Calculated properties

Q: What does DD-r2SCANH give for monoclinic RbAsH4 (space group No. 5)?
A: The calculated smallest direct gap is 4.527 eV.

Task: estimate the SCAN result for rhombohedral HgTi2C (space group No. 166).
Answer: density of states within about 0.2 eV of the Fermi level 0.450 states/eV per atom and mean Fermi velocity 3.810 10⁵ m/s

Task: estimate the PBEsol result for Ag2ClI (space group P3m1) (+1% uniaxial strain along [11-20]).
Answer: lattice constant a 4.381 Å, lattice constant c 7.037 Å, density 5.328 g/cm³, mean distance to the nearest neighbour 2.618 Å, shortest distance from Ag to its first shell of neighbours 2.551 Å and longest distance from Ag to its first shell of neighbours 2.780 Å

Task: estimate the r2SCAN result for orthorhombic barium metaniobate (space group No. 51).
Answer: volume 14.1 Å³/atom
As measured, BaNb2O6 (P21/c) has a volume of 13.86 Å³/atom (diffraction).

Q: What does rVV10 give for triclinic C9H8BrNO2 (space group No. 2) (at 8 GPa)?
A: The hole mass (harmonic mean over directions) is 0.715 m_e.

Task: estimate the SevenNet-0+D3(BJ) (machine-learned potential) result for rhombohedral In6GaSb7 (space group No. 146).
Answer: lowest optical phonon at the zone centre (negative if imaginary) 41.58 cm⁻¹

Q: What does WC give for tetragonal Lu2BiO2 (space group No. 139)?
A: The calculated band gap is 0.00 eV.
Experiment gives it a band gap of 0 eV (ThCr2Si2 type, a metal, no gap).

Q: What does rigid-ion Morse (force field) give for monoclinic Ca2Ge3O8 (space group No. 12)?
A: The shear modulus (Hill average) is 58.36 GPa, the Young's modulus (Hill average) is 154.9 GPa, the Poisson's ratio (Hill average) is 0.327, the longitudinal speed of sound in a polycrystal is 7.021 km/s, the transverse speed of sound in a polycrystal is 3.562 km/s and the elastic Debye temperature is 521.7 K.